First-principles data

Within HSE06@PBE, a sheet of GaSe [P-6m2] (3 layers) is found to have a theoretical energy band gap of 1.95 eV. In the lab, GaSe (monolayer, P-6m2) shows a band gap of 3.5 eV (monolayer, film, scanning tunnelling spectroscopy). wurtzite gallium phosphide (10-10) [P63mc] (10.0 Å thick film) was studied in PBEsol+SOC, where its theoretical energy band gap equals 1.38 eV. In experiments on GaP (P63mc), the band gap is 2.19 eV (nanostructure, film, 10 K, photoluminescence excitation). Within HSE06@PBE, o-hafnia (100) [Pca21] (7.9 Å thick film) is found to have a theoretical energy band gap of 5.91 eV. When bulk HfO2 (phase not stated) is measured, the band gap is 5.8 eV (approximate value). magnesium metasilicate (100) [C2/m] (12.6 Å thick film) was studied in DFT-PBEsol, where its theoretical energy band gap equals 4.34 eV. In the lab, bulk MgSiO3 (enstatite, Pbca) shows a band gap of 8.8 eV (300 K, normal-incidence specular reflectance). A sheet of TiSbSe2Te2 [Pm] (1 layer) was studied in LDA+SOC, where its theoretical energy band gap equals 0.00 eV. Within DFT (LDA), a sheet of Ge4S2SeTe [Pm] (2 layers) is found to have a theoretical energy band gap of 0.35 eV. Within HSE06@PBE, GeSiO4 (100) [Cmmm] (9.1 Å thick film) is found to have a theoretical energy band gap of 4.59 eV. body-centered cubic potassium (110) (7.4 Å thick film) was studied in DFT (LDA), where its theoretical energy band gap equals 0.00 eV. In the lab, bulk K (bcc, Im-3m) shows a band gap of 0 eV (a metal, no gap). A two-dimensional crystal of In12TeSe10S was studied in PBE0@PBE, where its theoretical energy band gap equals 3.14 eV. beta-silicon nitride (0001) (5.9 Å thick film) was studied in PBE+D3(BJ), where its theoretical energy band gap equals 2.53 eV. In the lab, bulk Si3N4 (amorphous) shows a band gap of 5.0 eV (approximate value). Within DFT (r2SCAN), a (0001)-oriented film of Mn3Sn (thickness ≈ 8 Å, Fe substituted for the outermost Mn) is found to have a theoretical energy band gap of 0.00 eV. β-silicon carbide was studied in PBE0, where its theoretical energy band gap equals 2.97 eV. In the lab, SiC (F-43m) shows a band gap of 2.3 eV (β, sphalerite, 298 K). RuIr (001) [Pmmn] (19.0 Å thick film) was studied in DFT-PBE, where its theoretical energy band gap equals 0.00 eV. Within DFT-PBE, Ba3Sc2S6 [I4/mmm] is found to have a theoretical energy band gap of 1.12 eV. chalcopyrite MgSnAs2 (110) [I-42d] (4.3 Å thick film) was studied in HSE06@PBE, where its theoretical energy band gap equals 1.87 eV. lanthanum yttrium oxide [P3m1] was studied in PBE0@PBE, where its theoretical energy band gap equals 6.67 eV.